Compound; Symmetry; Case; Method; Volume [Å³/atom]; experiment
Ca9Te2Se; C2/m, no. 12; -; HSE06 hybrid DFT; 39.2; -
GeBi2SeTe3; R3m, no. 160; +2.4% biaxial strain in the (11-20) plane; rVV10; 33.7; -
LiAgTaNbO6; R3, no. 146; -; rSCAN; 11.6; -
LSO; C2/c, no. 15; -; DFT (PBEsol); 11.1; Lu2SiO5 (P21/c): volume 12.04 Å³/atom (diffraction)
barium strontium calcium selenide BaSr2CaSe4; P2/m, no. 10; -3% uniaxial strain along [100]; rev-vdW-DF2; 31.0; -
Cd4SSeTe2; R3m; -; r2SCAN meta-GGA; 31.0; -
Ta2NbRh9 intermetallic; P-3m1, no. 164; -; r2SCAN+rVV10; 14.3; -
In2Al2N3As; Pmm2; -; BEEF-vdW; 15.9; -
magnesium bismuth oxide MgBi2O6; C2/m, no. 12; -; optB88-vdW; 14.0; -
baddeleyite-type NbNO; P21/c; -; SevenNet-0+D3(BJ) (machine-learned potential); 10.9; volume 10.65 Å³/atom (diffraction)
YSc3Al4Ge4; Cm; -; HSE06 hybrid DFT; 18.5; -
Pb2OSe; I-42d, no. 122; -; DFT (PBEsol); 28.6; -
In2Au4PBi; I4/mmm; -; PET-OMat-S (machine-learned potential); 23.0; -
scandium aluminum nitride ScAlN2; R3m, no. 160; +1% biaxial strain in the (0001) plane; DFT (PBEsol); 12.5; -
MgThBr6; P-31m; -; BEEF-vdW; 38.6; -
lanthanum magnesium silicide LaMgSi; I41md, no. 109; -; PET-OMAD-S (machine-learned potential); 24.5; -